- Al₂In₄P₃Sb₃ (P3m1), -1.6% [11-20] uniaxial strain: DFT-PBEsol lowest ω_opt(Γ) (< 0 if imaginary) 25.45 1/cm
- Pt5In (P-62m): DFT (LDA) volume per atom 15 Å³ per atom
- ZnPb5Se6 (C2/m): DFT (LDA) (remark: doubtful) reciprocal of the direction-averaged inverse hole effective mass 0.318 m_e
- PbSn₂Ta₉ (C2/m): DFT-r2SCAN density of electronic states g(E) within roughly 0.4 eV on either side of the Fermi level 0.665 states/eV per atom
- AsAuO₄ (C2/c): DFT-HSE06 theoretical band gap 3.7 eV
- Br₆Cs₂KMo (Fm-3m): DFT-PBEsol volume per atom 36 Å³ per atom
- GeTi (P6₃/mmc): TM volume per atom 17 Å³ per atom
- HfNb₂ (P-62m): PBEsol+DMFT largest lasting magnetic moment of any d shell in the paramagnetic regime 0.175 μB, largest instantaneous d-shell magnetic moment 1.762 μB, mass enhancement factor 1.100
- NaLiCdSnTe4 (I-4): DFT-r2SCAN volume per atom 36 Å³ per atom
- corundum-type Ga₂O₃, (10-10) plane strained biaxially by -2.4%: DFT-r2SCAN low-frequency dielectric constant 13 [expt.: Ga2O3 (alpha, corundum, R-3c): static permittivity = 18.01 (film, along c, 300 K, infrared ellipsometry with LST relation)]
- BaZnCO3F2 (P63/m): SevenNet-0 (machine-learned potential) volume per atom 13 Å³ per atom [expt.: volume = 12.56 Å³/atom (diffraction)]
- Ni₃Si₃Ti₂Zr (P3m1): DFT-PBEsol volume per atom 15 Å³ per atom
- B₂CoMn₃ (Fmm2): MACE-MPA-0 (machine-learned potential) volume per atom 9 Å³ per atom
- BaF₆Si (Fm-3m): DFT-r2SCAN conduction-band effective mass 0.63 m_e
- La2CuSi (Amm2): DFT-r2SCAN density of electronic states g(E) within roughly 0.2 eV on either side of the Fermi level 0.928 states/eV per atom, mean Fermi velocity ⟨vF⟩ 2.496 10⁵ m/s, orientationally averaged unscreened plasma frequency 2.944 eV, direction-averaged ρλ 16.81 10⁻¹⁶ Ω m²
- Ta₂Zr₅ (I4/mmm): DFT-r2SCAN volume per atom 22 Å³ per atom
- SeSnTe₃Zr (P3m1): r²SCAN+rVV10 formation energy per atom -0.5 eV/atom
- BaBrF (Pnma): DFT-r2SCAN volume per atom 32 Å³ per atom [expt.: BaBrF (P4/nmm): volume = 25.20 Å³/atom (diffraction)]
- Ge₂N₂S (I4/mmm): DFT-HSE06 (remark: doubtful) theoretical band gap 0.4 eV
- MoP₄Ta₂W (P-6m2): vdW-DF2 volume per atom 16 Å³ per atom
- AlB₃Ga₂N₂Sb₄ (Cm), lattice fixed to that of Ga₂AlB₃N₂As₄: EV93 density of electronic states g(E) within roughly 0.4 eV on either side of the Fermi level 0.314 states/eV per atom
- pyrite-type O₂Si, external pressure of 6 GPa: DFT-r2SCAN lattice parameter a 4.419 angstrom, mass per unit volume 4.625 g/cm3, avg. NN distance rNN 1.806 angstrom, shortest Si–neighbor distance in the first coordination shell 1.806 angstrom, longest center-to-vertex distance in the Si coordination polyhedron 1.806 angstrom, volumetric strain -1.638 % [expt.: O2Si (amorphous, fused quartz) at ambient pressure: density = 2200 kg/m³ (298 K)]
- Ca₆OSSi₂ (C2/m): BEEF-vdW reciprocal of the direction-averaged inverse hole effective mass 0.264 m_e, highest Γ-point phonon frequency of the simulation cell 329.5 1/cm
- HfSi₂V₂Zr (I4mm), lattice fixed to that of HfZrNb₂Si₂: MS0 theoretical band gap 0.0 eV